Simulation summary

At the r2SCAN level, ZnAlInS₂Te₂ [C2] shows a cell volume per atom of 28 A^3/atom.
In experiments on unstrained HfTiO4 (alloy, Pbcn), the static permittivity is 33 (293 K, dielectric measurement at 1 kHz). At the PBEsol level, hafnium titanate [P4̄2₁m] (under biaxial strain of -0.8% in the (001) plane) shows a static relative permittivity of 97.
According to HISS, Zr₈Ir₅RhMn₂ intermetallic [Cm] has a total magnetic moment per atom of 0.4 Bohr magnetons per atom.
At the PBEsol level, NaMg2AlSeS3 [Cm] (-1% biaxial strain in the (010) plane) shows a conduction-band effective mass of 0.25 m_0.
According to PBEsol, MgZr₃P (magnesium zirconium phosphide) [Pm3̄m] has a density of states N(E) averaged over approximately E_F ± 0.2 eV of 0.667 states/eV per atom, an arithmetic mean of the Voigt and Reuss shear moduli of 54.14 GPa, an aggregate Young's modulus Y (VRH) of 137.7 GPa, a single-crystal elastic constant C11 of 247.8 GPa, a single-crystal elastic constant C12 of 26.89 GPa and a single-crystal elastic constant C44 of 32.12 GPa.
At the r²SCAN+D4 level, LiSb3O4F2 [Amm2] shows a formation energy of -1.8 eV/atom.
According to PBEsol, Mn₅P₃ (manganese phosphide) [I4/mcm] has a density of states N(E) averaged over approximately E_F ± 0.4 eV of 1.072 states/eV per atom, a spin polarization near E_F of -10.56 %, an arithmetic mean of the Voigt and Reuss shear moduli of 62.64 GPa, an aggregate Young's modulus Y (VRH) of 164.6 GPa, a single-crystal elastic constant C11 of 215.3 GPa and a single-crystal elastic constant C12 of 73.46 GPa.
According to LDA, ZrIrCo₄ intermetallic [F4̄3m] (ε_[001] = +1.5%, uniaxial) has a total magnetic moment per atom of 0.9 Bohr magnetons per atom.
According to r2SCAN, Ti₂ZrC (titanium zirconium carbide) [P6₃/mmc] (same cell size and shape as Ti₂AlC) has a density of states N(E) averaged over approximately E_F ± 0.2 eV of 0.570 states/eV per atom.
Experiment gives UCu2Ge2 (I4/mmm) a band gap of 0 eV (ThCr2Si2 type, a metal, no gap). According to r2SCAN, UCu₂Ge₂ (uranium copper germanide) [I4/mmm] has a calculated energy gap of 0.0 eV.
Experiment gives unstrained MnSe (cubic, Fm-3m) a refractive index of 2.697. According to HSE06, manganese monoselenide [P3̄m1] (under biaxial strain of +1% in the (0001) plane) has an onset energy of strong light absorption (abs. coeff. 10/μm) of 3.244 eV, a power reflection coefficient at 589 nm of 19.75 %, an index of refraction at 589 nm of 2.599, an imaginary part of the refractive index at 589 nm of 0.000, an index of refraction at 193 nm of 2.172 and an imaginary part of the refractive index at 193 nm of 1.235.
At the CAM-B3LYP level, MgK₂SiSe₄ [I4̄2m] shows a calculated direct band gap of 5.189 eV.
At the MACE-MPA-0 (machine-learned potential) level, TaCu₂ intermetallic [I4/mmm] (remark: without LO-TO splitting) shows an ω_max(Γ) of 195 cm^-1.
At the HSE12 level, MgHg₃Se₃Te [P3m1] (under biaxial strain of +3% in the (112̄0) plane, other dimensions fixed) shows a calculated energy gap of 0.0 eV.
Experimentally, SnO2 (P42/mnm) has a volume of 11.91 Å³/atom (diffraction). According to TPSS, tin(IV) oxide [Pbca] has a cell volume per atom of 13 A^3/atom.
At the r2SCAN level, Zr₆FeGaSn intermetallic [P6̄] (under biaxial strain of -3% in the (0001) plane) shows a density of states N(E) averaged over approximately E_F ± 0.2 eV of 1.228 states/eV per atom, an energy difference ΔE with respect to the unstrained lattice of 18.25 meV per atom and an avg. in-plane stress (+ = tension) of -3.792 GPa.